We ran DFT (r2SCAN) on As substituting for Si in Y2Pt4Ga3Si (P-4m2) (1 in 4) and found that its cell parameter a is 4.157 Å, its cell length c is 10.46 Å, its mean distance between the dopant and its 4 nearest neighbours is 2.535 Å and its relative change in mean atomic volume is 0.478 %.
When TiWB₂ (Pmc2₁, no. 26) is calculated with hybrid DFT (HSE06), the near-Fermi-level density of states (DOS, window half-width ≈ 0.4 eV) is 0.153 states/eV per atom.
We ran hybrid DFT (HSE06) on a neutral manganese antisite on the nickel site in MnNiF₆ (R3̄, no. 148) (32-atom simulation cell) and found that its calculated largest spacing between adjacent energy levels near the Fermi level is 1.319 eV, its calculated electronic gap between occupied and empty levels is 0.794 eV, its net μ_spin per cell is 23 μB and its maximum atom-resolved spin moment is 4.368 μB.
We ran hybrid DFT (HSE06) on CaAg₄Sb (F4̄3m, no. 216) and found that its near-Fermi-level density of states (DOS, window half-width ≈ 0.4 eV) is 0.340 states/eV per atom.
When a neutral platinum antisite on the zinc site in Sr₃Pt₇Zn₂ (C2/m, no. 12) (48-atom simulation cell) is calculated with DFT (r2SCAN), the average nearest-neighbor outward relaxation at the defect site is 0.085 Å and the largest displacement magnitude among host-lattice atoms is 0.111 Å.
We ran rVV10 on a sheet of Co2Te2ClBr (Pmm2) (1 layer) (remark: doubtful) and found that its vacuum work function is 6.22 eV.
We ran hybrid DFT (HSE06) on KInAs (P1̄, no. 2) and found that its calculated band gap E_g is 0.81 eV.
When silicon incorporated on the gallium sublattice (site 1 of 3) in InGa₃As₃Sb (R3m, no. 160) (1 of 12 replaced) is calculated with BEEF-vdW, the near-Fermi-level density of states (DOS, window half-width ≈ 0.4 eV) is 0.155 states/eV per atom.
We ran r2SCAN+rVV10 on Ti₃MoCo₂(101) (P4/mmm, no. 123) (8.6 Å thick film) and found that its surface formation energy is 2.98 J m⁻².
We ran DFT (PBEsol) on the (110) surface of MgPtNiAl (F-43m) (12.8 Å film) and found that its near-Fermi-level density of states (DOS, window half-width ≈ 0.2 eV) is 0.512 states/eV per atom.
We ran r2SCAN+D3(BJ) on cadmium incorporated on the zirconium sublattice in orthorhombic CaZrO₃ (1 of 8 replaced) (remark: doubtful: it includes the strain energy of another functional's geometry) and found that its substitution energy E_sub is 11.15 eV.
We ran MS-PBEl on K4Pt2TeSe3 (Cm) and found that its calculated band gap E_g is 1.14 eV.
We ran hybrid DFT (HSE06) on fluorine incorporated on the oxygen sublattice in FrAsTeO₆ (P312, no. 149) (1 of 18 replaced) (remark: doubtful: the result may have an error that comes from the set-up or the analysis) and found that its mean distance between the dopant and its 2 nearest neighbours is 2.153 Å.
When a neutral Br-on-Mn antisite in RbMnCl2Br (I4/mcm) (40-atom cell, from the pure elements) is calculated with r2SCAN+rVV10, the energy of formation is 5.36 eV.
When Ca₂Pd₂Bi(100) (P4/mbm, no. 127) (11.6 Å thick film) is calculated with DFT (PBEsol), the surface formation energy is 0.89 J m⁻².
We ran DFT (r2SCAN) on zinc incorporated on the chromium sublattice in cubic CrN (1 of 16 replaced) (remark: not the ground state) and found that its near-Fermi-level density of states (DOS, window half-width ≈ 0.4 eV) is 0.493 states/eV per atom, its spin polarisation near the Fermi level is 88.53 %, its net μ_spin per cell is 43.56 μB and its maximum atom-resolved spin moment is 2.626 μB.
When neutral oxygen at an interstitial site in Ru₅Co (R32, no. 155) (24-atom simulation cell) is calculated with DFT (PBEsol), the largest displacement magnitude among host-lattice atoms is 0.328 Å.
We ran DFT (PBEsol) on AgGaSeSO₈ (Cm, no. 8) (remark: doubtful: the cell is unstable against strain in DFT) and found that its Hill shear modulus is 20.77 GPa, its modulus of elasticity (Hill average) is 53.97 GPa, its Poisson's ratio (Voigt–Reuss–Hill average) is 0.299, its longitudinal sound velocity v_l (polycrystalline) is 4.032 km/s, its S-wave velocity of the polycrystalline material is 2.158 km/s and its Debye temperature from elastic wave velocities is 305.8 K.
We ran SevenNet-l3i5 (machine-learned potential) on a neutral sulfur vacancy (site 2 of 3) in In₂Ga₂S₅Se (C2, no. 5) (30-atom cell, chemical potentials of the pure elements) and found that its energy of formation is 0.91 eV.
When cubic CsK₂Sb(110) (12.1 Å thick film) is calculated with DFT (PBEsol), the IP is 2.54 eV. When CsK2Sb (Fm-3m) is measured, the ionisation energy is 1.93 eV (film, photoemission spectral response).
We ran MACE-MPA-0 (machine-learned potential) on Mn₂Fe₅Co (P6̄m2, no. 187) and found that its bulk modulus K is 168 GPa.
When the (11-20) surface of ScTiSnN (P63mc) (7.9 Å film) is calculated with DFT (LDA) (remark: doubtful: it includes the strain energy of another functional's geometry), the surface formation energy is 1.84 J m⁻².
When FeC₆Sn₂N₆ (P3̄, no. 147) is calculated with revTPSS, the m_e* is 1.97 m_0.
We ran DFT (PBEsol) on Pt₄PdAu(101) (P4/mmm, no. 123) (10.8 Å thick film) and found that its surface formation energy is 1.90 J m⁻².
We ran hybrid DFT (HSE06) on a neutral tin vacancy (site 1 of 3) in Sn₃GeSi₁₀ (R3m, no. 160) (42-atom cell, chemical potentials of the pure elements) (remark: doubtful: a label or description may not fit the structure that was computed) and found that its energy of formation is 2.12 eV.
We ran DFT (r2SCAN) on V4In2CN (P-3m1) (remark: without LO-TO splitting) and found that its ω_max(Γ) is 673 1/cm.
We ran SevenNet-l3i5 (machine-learned potential) on vanadium incorporated on the chromium sublattice (next to 4 Cr and 4 Ti) in TiCr₂Mn (F4̄3m, no. 216) (1 of 16 replaced) and found that its substitution energy E_sub is 0.14 eV.
When Fr₂N₂Br (C2/m, no. 12) is calculated with DFT (r2SCAN), the atomic volume is 37.0 Å3/atom.
We ran DFT (PBEsol) on Al₃BNP₃(010) (Cm, no. 8) (3.5 Å thick film) and found that its surface formation energy is 0.52 J m⁻².
We ran DFT (PBEsol) on the (110) surface of Fr3Bi (Fm-3m) (13.3 Å film) (remark: doubtful) and found that its near-Fermi-level density of states (DOS, window half-width ≈ 0.2 eV) is 0.699 states/eV per atom.
When Zn substituting for Cu (8-fold site) in CuFeSb (R3m) (1 in 8) is calculated with hybrid DFT (HSE06), the near-Fermi-level density of states (DOS, window half-width ≈ 0.4 eV) is 0.297 states/eV per atom, the spin polarisation near the Fermi level is -13.68 %, the net μ_spin per cell is 23.61 μB and the maximum atom-resolved spin moment is 3.183 μB.
We ran optB86b-vdW on antimony incorporated on the nitrogen sublattice (site 1 of 6) in Sc₄InAlN₆ (Pmm2, no. 25) (1 of 24 replaced) and found that its calculated largest spacing between adjacent energy levels near the Fermi level is 0.675 eV and its calculated electronic gap between occupied and empty levels is 0.675 eV.